Compound & Space group & Theory & Remark & Result & experiment \\
\hline
Y2MnCrO6 & P21/c & r²SCAN+U & - & formation energy -3.13 eV per atom & - \\
HgB2S4 & R-3 & r²SCAN+rVV10 & - & formation energy -0.41 eV per atom & - \\
GeSiP2 & R3m & HSE06 & - & theoretical direct band gap 2.55 eV & - \\
NaCuHfS3 & Cmcm & r²SCAN & - & formation energy -1.41 eV per atom & - \\
VMg2B6 & P6/mmm & r²SCAN & - & theoretical E_g 0.00 eV & - \\
MnRbF5 & P4/mmm & r²SCAN+U & - & volume 16.7 Å³/atom & - \\
NaPtAs & I41md & r²SCAN & - & formation energy -0.53 eV per atom & - \\
K2PtBr4 & P4/mmm & rev-vdW-DF2 & - & volume 33.0 Å³/atom & - \\
BeTiC & P6_3/mmc & r²SCAN & - & total magnetic moment per atom 0.00 Bohr magnetons per atom & - \\
ordered In0.5Al0.5P & I-42d & HSE06 with spin-orbit coupling & - & theoretical E_g 2.33 eV & In0.5Al0.5P (alloy, F-43m): smallest direct gap = 2.61 eV (film, 6e+17 carriers per cm³, p-type cladding layer in laser structure, photoreflectance) \\
Ta3Ti2Si3 & P6_3/mcm & r²SCAN & - & volume 15.3 Å³/atom & - \\
B1 RbH & - & HSE06 & - & total magnetic moment per atom 0.00 Bohr magnetons per atom & - \\
ZrAg7F15 & Cm & r²SCAN & the magnetic order is undecided & total magnetic moment per atom 0.02 Bohr magnetons per atom & - \\
ZrNaCsSe3 & Cmcm & r²SCAN & - & formation energy -1.42 eV per atom & - \\
Mg2BeTeO6 & Pnma & r²SCAN & - & ρ_calc 4.68 g/cc; energy relative to competing phases -3 meV/atom; E_coh 4.96 eV per atom & - \\
K4PbO3 & P21 & r²SCAN & - & volume 21.5 Å³/atom & K4PbO3 (Pbca): volume = 21.81 Å³/atom (diffraction) \\
KGd4O2N3 & R-3m & r²SCAN & - & theoretical E_g 0.53 eV & - \\
Ce3B2N4 & Immm & r²SCAN & - & ρ_calc 7.10 g/cc; D(E_F) 0.63 per eV per atom & density = 6.86 g/cm³ (orthorhombic, single crystal, calculated from X-ray cell) \\
SbAsP2Se6 & P1 & r²SCAN+rVV10 & - & formation energy -0.12 eV per atom & - \\
Cu3K2O6 & C2/m & r²SCAN & - & ratio of O(p) PDOS to total DOS at E_F 72 % & - \\
RhV2B2 & Cmmm & r²SCAN & - & modulus of elasticity in shear 162 GPa; Young's modulus E 405 GPa & - \\
Cr5Ca2O10 & P-1 & r²SCAN+U & - & total magnetic moment per atom 0.00 Bohr magnetons per atom & - \\
Tl3PS4 & P-1 & an optimally tuned hybrid with spin-orbit coupling & - & theoretical E_g 2.80 eV & Tl3PS4 (Pnma): band gap = 2.2 eV (from P K emission and absorption edges, error 0.3 eV, X-ray emission and absorption) \\
BeKH3 & R3m & PBEsol, harmonic & - & lowest Γ-point optical phonon frequency (PBEsol, negative if imaginary) 202 cm-1; highest Γ-point phonon frequency without LO-TO splitting (PBEsol) 1666 cm-1; minimum phonon wavenumber over wave vectors that double the unit cell (DFT-PBEsol, negative when imaginary) -115 cm-1; largest imaginary phonon frequency from PBEsol (shown as negative, 0 if none) -115 cm-1; highest phonon frequency calculated with PBEsol 1758 cm-1 & - \\